Calculated properties

crystal  space group  system  measured  method  remark  result
trigonal MgCa5O6  P-3m1  -  -  r²SCAN  -  mean atomic volume 13.0 Å^3/atom
tetragonal Ca2TlLiO4  I4/mmm  -  -  r²SCAN+rVV10  -  density 5.74 g/cm3; energy above the lowest-energy combination of other phases 14 meV/atom; cohesive energy of the solid 4.76 eV per atom
K2Zr6C3O6  P-31m  -  -  r²SCAN  -  mean atomic volume 14.7 Å^3/atom
tetragonal MoTaO4  I4_1md  -  -  r²SCAN  -  formation energy per atom -2.55 eV per atom
Bi2O3  P-421c  ion: O, by: vacancy, directions: 1  -  r²SCAN+rVV10 (on a learned potential's structures, which DFT didn't relax again where its forces were small, with any size correction from that potential's own relaxations)  here with no correction for the supercell's size  O vacancy migration barrier along the lowest-energy path 0.54 eV
hexagonal Rh3KO6  P-6m2  -  -  r²SCAN  -  calculated band-gap energy 0.00 eV
tetragonal Rh2LaP2  P4/nmm  (102) facet  -  r²SCAN  -  workfunction 3.80 eV
LiBa7Ir8F48  P1  -  -  r²SCAN  the magnetic order is undecided  net magnetic moment μ 0.14 μB/atom
alpha-PbO2-type GeO2  -  -  GeO2 (P42/mnm): volume = 9.21 Å³/atom (diffraction)  PBEsol  -  mean atomic volume 9.2 Å^3/atom
orthorhombic Ho6AsP4  Cmcm  -  -  r²SCAN  -  mean atomic volume 23.4 Å^3/atom
cubic V2Sc2O7  Fd-3m  (211) facet  -  r²SCAN  perhaps lowered by a distortion  surface energy γ 1.13 J/m2
cubic AlLa3Br3  I4_132  -  -  r²SCAN+rVV10  -  density 4.87 g/cm3; energy above the lowest-energy combination of other phases 44 meV/atom; cohesive energy of the solid 4.44 eV per atom; N(E_F) 0.43 per eV per atom
rhombohedral Rh4Ge3Sb6Se3  R-3  -  -  r²SCAN+rVV10  -  density 7.36 g/cm3; energy above the lowest-energy combination of other phases 54 meV/atom; cohesive energy of the solid 4.21 eV per atom
hexagonal Al3MoZr2  P6_3/mmc  -  -  r²SCAN  -  mean atomic volume 17.9 Å^3/atom
monoclinic Zn7GeF16  Pm  (001) facet  -  r²SCAN+rVV10  -  surface energy γ 0.54 J/m2
ScTe2  P-3m1  -  -  r²SCAN+rVV10  -  net magnetic moment μ 0.00 μB/atom
tetragonal AlGaAs2  P4_12_12  -  -  HSE06  -  calculated min. direct gap 1.98 eV; calculated E_g^SOC 1.56 eV
hexagonal Ir3Ni2La  P6/mmm  -  -  r²SCAN  -  ρ_ph(300 K) along the best-conducting direction (r2SCAN) 23.63 μΩ·cm; r2SCAN electrical resistivity anisotropy ratio (max/min) 1.11; ρ_ph(77 K) from Ziman's formula with r2SCAN 4.44 μΩ·cm; r2SCAN phonon-limited TCR at room temperature 0.353 % per K; electron transport lifetime τ_tr at room temperature (Drude model, r2SCAN) 8.8 fs; ħω_p (r²SCAN) 4.78 eV
monoclinic Mo7Li5N12  Pm  neutral N vacancy  -  r²SCAN  -  vacancy-induced Δμ_tot 0.00 μ_B
tetragonal HfSc4N5  I4/m  -  -  r²SCAN  -  net magnetic moment μ 0.00 μB/atom
hexagonal Ta2Ge2C  P6_3/mmc  (0001) facet, slab: large  -  the study of adsorption in HSE06 (starting from r²SCAN's structures)  -  E_ad of O using HSE06 0.13 eV
tetragonal CuLaSb2  I4/mmm  -  -  r²SCAN  -  net magnetic moment μ 0.00 μB/atom
orthorhombic Ra2Ba2O7  Cmmm  -  -  HSE06  -  calculated min. direct gap 3.70 eV
AlB2-type NbB2  -  (10-11) facet  -  r²SCAN  -  surface energy γ 1.81 J/m2